* Hf-Pd compound HfPd$_7$ in No. 225, at 1.5 GPa: HSE06 hybrid DFT theoretical band gap 0.0 eV
* Ni8CuRhAl10 in I4/mmm: PBEsol+DMFT theoretical band gap 0.0 eV
* SrCuSCl in P4/nmm: CAM-B3LYP theoretical band gap 5.2 eV
* W-Ni-Ga compound WNiGa in No. 65: SG4 theoretical band gap 0.0 eV
* C2H2Cl4 in P21/c: HISS theoretical band gap 7.8 eV
* C$_7$H$_{10}$O$_5$ in No. 1, at 1 GPa: revPBE0 theoretical band gap 7.4 eV
* Sc$_3$O$_4$Br in No. 123: HSE06 hybrid DFT theoretical band gap 3.2 eV
* Ga$_2$TeSe in No. 187: PBEsol+D3(BJ) theoretical band gap 0.2 eV; vs expt.: GaTe0.5Se0.5 (alloy, monoclinic, C2/m): band gap 1.8 eV (nanostructure, photoluminescence)
* uranium arsenide UAs in No. 225: HISS theoretical band gap 0.0 eV; vs expt.: band gap 0 eV (a metal, no gap)
* molybdenum bromide MoBr$_4$ in No. 12, uniaxial strain ∥ [001]: +1.6%: PBEsol+DMFT theoretical band gap 0.0 eV
* In$_4$GaP$_4$Bi in No. 160, (0001) plane strained biaxially by -3%: SCAN+rVV10 theoretical band gap 0.0 eV
* Ti3IrPdIn3 in P-6: HSE06 hybrid DFT theoretical band gap 0.0 eV
* bismuth selenide Bi$_3$Se$_4$ in No. 166: mBEEF theoretical band gap 0.0 eV
* Ba5Mg in P4/mmm: HISS theoretical band gap 0.0 eV
* KPF$_6$ in No. 148, shear strain of +1.8% between the [0001] and [11$\bar{2}$0] directions: HISS (remark: doubtful: the cell may not be fully relaxed) theoretical band gap 11.4 eV
* C$_{14}$H$_{14}$Cl$_2$N$_2$O$_4$Pt in No. 15: DFT-LDA theoretical band gap 1.9 eV
* CsYCdCl6 in P312: HSE06 hybrid DFT theoretical band gap 5.6 eV
* KFeO$_6$Br in No. 149, at 5 GPa: GGA-PBEsol (remark: doubtful: two programs disagree under PBEsol) theoretical band gap 0.0 eV
* molybdenum cobalt platinum silicide MoCo$_2$PtSi$_5$ in No. 8: HSE06 hybrid DFT (remark: doubtful) theoretical band gap 0.4 eV
* C$_7$H$_8$N$_4$Te in No. 4, -3% (010) biaxial strain, out-of-plane dimension fixed: mBEEF theoretical band gap 1.9 eV
* LaFCl$_2$ in No. 194, (0001) plane strained biaxially by +1.6%: LDA (VWN) theoretical band gap 3.9 eV
* zirconium chromium antimonide ZrCrSb in No. 62, uniaxial strain ∥ [010]: -0.8%: HSE06 hybrid DFT theoretical band gap 0.0 eV
* MgHgS2 in P3m1: GW (G₀W₀@HSE06) theoretical band gap 2.2 eV
* calcium ruthenium platinum oxide Ca$_2$RuPtO$_6$ in No. 12: mBEEF theoretical band gap 0.0 eV
* Ce-Zn-In compound CeZnIn in No. 194, +2.25% (11$\bar{2}$0) biaxial strain, out-of-plane dimension fixed: HSE06 hybrid DFT theoretical band gap 0.0 eV
* Lu$_2$In$_2$SeS$_5$ in No. 8: rev-vdW-DF2 theoretical band gap 0.7 eV
* yttrium arsenide Y$_3$As$_2$ in No. 166: GGA-PBEsol theoretical band gap 0.0 eV
* HgSbAs in No. 156: HSE06+D3(BJ) theoretical band gap 0.0 eV
* Cd$_3$Be$_2$Se$_4$Te in No. 160: MN12-SX theoretical band gap 0.9 eV
* Ni in No. 166: HSE06 hybrid DFT theoretical band gap 0.0 eV; vs expt.: Ni (Fm-3m): band gap 0 eV (a metal, no gap)
* chalcostibite CuSbS$_2$ in No. 62, at 4.5 GPa: HSE06 hybrid DFT theoretical band gap 1.7 eV; vs expt.: CuSbS2 (Pnma) at ambient pressure: band gap 1.5 eV (approximate)
* CrBi3Se6S2 in C2/m: HSE06 hybrid DFT theoretical band gap 0.0 eV